- rock-salt scandium monobismuthide (Fm-3m): r²SCAN+rVV10 calculated band gap 0.00 eV
- Sc2BiFeO6 (R3), biaxially strained by +3% in the (11-20) plane: DFT-LDA calculated band gap 0.92 eV
- ScCuSTe (Pmm2), uniaxial strain ∥ [001]: -2%: rSCAN calculated band gap 0.00 eV
- Ti2Nb (P-3m1): DFT (PBEsol) calculated band gap 0.00 eV [observed: Ti2Nb (phase not stated): band gap 0 eV (a metal, no gap)]
- W2MoS3Se3, 2D form, uniaxially strained in-plane by +1.2%, normal to a shortest lattice vector: DFT (PBE) calculated band gap 1.68 eV
- gallium monosulfide (R-3m), biaxially strained by -1.2% in the (0001) plane: r²SCANh calculated band gap 2.43 eV [observed: GaS (3-layer polytype, R-3m): band gap 2.55 eV (film, room-temperature photoluminescence)]
- CuPt-ordered Ga2PAs (R3m): HSE06 hybrid DFT calculated band gap 1.91 eV [observed: Ga2PAs (alloy, F-43m): band gap 2.0 eV (300 K)]
- Al5InWO12 (P1), -0.5% biaxial strain in the (001) plane: HSE06@PBE calculated band gap 4.72 eV
- YScGaN3 (P3m1), -3% equibiaxial strain in (0001), other strain components zero: HSE06 hybrid DFT calculated band gap 1.78 eV
- BAl3P2As2 (P3m1): DFT (PBEsol) calculated band gap 0.58 eV
- 2H-stannic sulfide, biaxially strained by +3% in the (0001) plane: PBE+D3(BJ) calculated band gap 0.89 eV [observed: SnS2 (P-3m1): band gap 2.1 eV (n-type)]
- PbZrO3 (Pm-3m), on the lattice of PbTiO3: HSEsol calculated band gap 3.35 eV